InAlPAs in R3m, No. 160, biaxially strained by -1.5% in the ordered crystal's own (0001) plane | PBEsol | theoretical maximum bandgap in the neighbourhood of the Fermi energy: 0.724 eV | theoretical HOMO-LUMO energy gap ΔEHL: 0.724 eV
Ba2LaCu3O6 in P4/mmm, No. 123, neutral Va_{O} (5-fold site), vs. pure elements, 24 atoms/cell | MACE-MPA-0 (machine-learned potential) | formation enthalpy: 4.1 eV
Si2CGe in P3m1, No. 156, neutral Li_{i}, periodic cell with 32 atoms | PBE | N(E) within ~0.4 eV of EF: 0.190 states/eV per atom
TiPS3 in R-3, No. 148, 2D sheet, 2L | PBE+D3(BJ) | WF: 4.2 eV
HfSiO4 in I41/amd, (110) surface, 4.7 Å film | HSE06@PBE | electron affinity: 3.4 eV
(001)-oriented Al2Si2O7 surface in C2/c, No. 15, 13.2 Å thin film | PBE0@PBE | electron affinity: 1.1 eV
CuBiSCl2 in Cmcm, No. 63, neutral Va_{S}, vs. pure elements, 30 atoms/cell | PBE+D3(BJ) | formation enthalpy: 2.8 eV
InGaO3 in R-3, No. 148 | PBEsol | theoretical maximum bandgap in the neighbourhood of the Fermi energy: 1.746 eV | theoretical HOMO-LUMO energy gap ΔEHL: 1.746 eV; vs observed: InGaO3 (β-Ga2O3 type, C2/m): band gap 3.3 eV (approximate)
In5GaAlN7 in R3m, No. 160, neutral Va_{N} (site 4 of 7), vs. pure elements, 42 atoms/cell | PBE | formation enthalpy: 1.3 eV
(110)-oriented HfPdBi surface in I4mm, No. 107, 11.9 Å thin film | PET-OMat-S (machine-learned potential) | surface formation energy: 0.9 J/m2
CeS in Fm-3m | SevenNet-0 (machine-learned potential) | volume per atom: 23 Å3/atom; vs observed: volume 24.11 Å³/atom (diffraction)
NiFe in P4/mmm, (110) surface, 5.1 Å film | PBEsol | average nearest-neighbor distance: 2.412 angstrom | distance between the top and bottom atomic planes of the slab: 3.482 angstrom | shortest interatomic contact: 2.394 angstrom
GaAl5N3P3 in Cm, No. 8, S_{N} (site 3 of 3), on 1 of 9 sublattice sites | PBE (remark: doubtful) | net spin magnetic moment per cell: 0.000 μ_B | maximum local spin moment: 0.000 μ_B
AgGaSeTe in P3m1, (11-20) surface, 7.7 Å film | LDA (remark: doubtful: the cells may differ in a second way, such as a distortion that only some of them made, so their differences needn't come from the stated change) | theoretical band gap: 1.0 eV
CuTlSe2 in I-42d, (110) surface, 6.2 Å film | PBE+D3(BJ) | electron affinity: 4.7 eV
Ga5Al3N3Sb4As in P3m1, No. 156 | LDA | crystallographic density Dx: 5.332 g cm⁻³ | average nearest-neighbor distance: 2.221 angstrom | a-axis lattice constant: 3.803 angstrom | cell parameter along the c axis: 25.69 angstrom | mean As–neighbor distance (4 nearest neighbors): 2.388 angstrom | mean Sb–neighbor distance (4 nearest neighbors): 2.566 angstrom